Calculated properties

r2SCAN+rVV10 gives ScIn₂N₃ [P3̄m1] (biaxial ε∥ = -1.5%, (0001) plane) a calculated electronic band gap of 1.70 eV. HSE06+D3(BJ) gives ZrTe₂ (zirconium ditelluride) [R3̄m] (at p = 3 GPa) a calculated electronic band gap of 0.00 eV. TPSSh predicts that CuPt-ordered Ga₂PAs has a calculated electronic band gap of 1.75 eV. Experimentally, Ga2PAs (alloy, F-43m) has a band gap of 2.0 eV (300 K). GGA-PBEsol gives Nb₂CrMn [Fm3̄m] (uniaxial strain ε = +1% along [001]) a calculated electronic band gap of 0.00 eV. HSE06+D3(BJ) predicts that VSeBr [P2₁/m] has a calculated electronic band gap of 1.10 eV. optB86b-vdW predicts that Cu₂CdSnS₂Se₂ [Fmm2] (same cell size and shape as Cu₂CdGeS₂Se₂) (remark: doubtful: the gap is so narrow that the bands may be crossed or inverted) has a calculated electronic band gap of 0.12 eV. r²SCAN predicts that MnGaSn [I4mm] (same cell size and shape as MnAlSn) has a calculated electronic band gap of 0.54 eV. r²SCAN predicts that ScNi₂In [Immm] has a calculated electronic band gap of 0.00 eV. HSE predicts that InTi₂Mo [P4/mmm] has a calculated electronic band gap of 0.00 eV. HSE predicts that Sn₂HfGeN₄ [Cm] (uniaxial strain ε = +3% along [010]) has a calculated electronic band gap of 1.89 eV. GGA-PBEsol predicts that AgLaCoAl₂ [P4/mmm] (same cell size and shape as MgLaCoAl₂) has a calculated electronic band gap of 0.00 eV. r2SCAN+D3(BJ) predicts that orthorhombic antimony(III) sulfide has a calculated electronic band gap of 1.49 eV. In experiments on it, the band gap is 1.7 eV (orthorhombic, 300 K). r²SCAN gives MgIn₂SeS₃ [P1] (uniaxial strain ε = +3.6% along [100]) a calculated electronic band gap of 2.20 eV. GGA-PBEsol predicts that YSc2In3Se6 [C2/m] (remark: doubtful: the gap is so narrow that the bands may be crossed or inverted) has a calculated electronic band gap of 0.03 eV. LDA predicts that AlIrF6 [R-3] has a calculated electronic band gap of 2.40 eV. HSE gives CuGaSTe [I2₁2₁2₁] a calculated electronic band gap of 1.38 eV. HSE predicts that NbV₃Au₄ [I4/mmm] has a calculated electronic band gap of 0.00 eV. vdW-DF3-opt2 predicts that ScCu₅ [F4̄3m] has a calculated electronic band gap of 0.00 eV. HSE predicts that SrHgSi [P6₃/mmc] has a calculated electronic band gap of 0.00 eV. HSE predicts that Mg₃BN₃ (magnesium boron nitride) [P4/mmm] (biaxial ε∥ = -2%, (001) plane) has a calculated electronic band gap of 1.48 eV. HSE gives orthorhombic silver aluminum oxide (biaxial ε∥ = -1.2%, (001) plane) a calculated electronic band gap of 2.43 eV. In experiments on unstrained AgAlO2 (Pna21), the band gap is 2.95 eV (powder). OFR2 predicts that MgCu₄P₂ [P4₂/mnm] has a calculated electronic band gap of 0.00 eV. LDA gives Y₂O₂IBr [C2/m] a calculated electronic band gap of 2.29 eV. GGA-PBEsol predicts that NbO (niobium monoxide) [P6̄m2] has a calculated electronic band gap of 0.00 eV. As measured, NbO (Pm-3m) has a band gap of 0 eV (a metal, no gap). HSE predicts that Sn₂SiGe₂ [R3m] (remark: doubtful) has a calculated electronic band gap of 0.21 eV. HSE gives Li3N [Pm-3m] (+2% uniaxial strain along [001]) a calculated electronic band gap of 1.64 eV. Experimentally, unstrained Li3N (P6/mmm) has a band gap of 2.2 eV (300 K). HSE predicts that Cu₂AuZn₃ [P4/mmm] has a calculated electronic band gap of 0.00 eV. HSE gives tetragonal YNbO4 [I41/a] a calculated electronic band gap of 5.57 eV. Experiment gives YNbO4 (monoclinic fergusonite, C2/c) a band gap of 4.55 eV (powder, UV-vis diffuse reflectance). r2SCAN+SOC gives Ti₂WZn [Fm3̄m] a calculated electronic band gap of 0.00 eV. PBEsol+SOC gives cubic aluminum antimonide (biaxial ε∥ = +1%, (111) plane) a calculated electronic band gap of 0.84 eV. Experiment gives unstrained AlSb (F-43m) a band gap of 1.62 eV (300 K). GGA-PBEsol gives PbMg₃Zn₂Se₆ [Cm] a calculated electronic band gap of 1.80 eV. GW (G0W0@PBEsol) gives Cd₄Zn₂Se₃STe₂ [C2] a calculated electronic band gap of 1.10 eV.